Within DFT-r2SCAN, GeS4Te4V4 (F-43m, no. 216) is found to have a calculated E_g^dir of 0.16 eV and a calculated band gap with SOC of 0.08 eV. FeMg2O6Ru (R3, no. 146) was studied in r²SCAN+U, where its calculated E_g^dir equals 1.70 eV. Within r²SCAN+U+rVV10, Cl6Tl2W (I4/mmm, no. 139) is found to have a calculated E_g^dir of 1.69 eV and a calculated band gap with SOC of 1.28 eV. When CuHfKS3 (Cmcm) is measured, the band gap is 1.7 eV (powder, diffuse reflectance). Within DFT-r2SCAN, CuHfKS3 (Cmcm, no. 63) is found to have a calculated E_g^dir of 1.00 eV and a calculated band gap with SOC of 0.98 eV.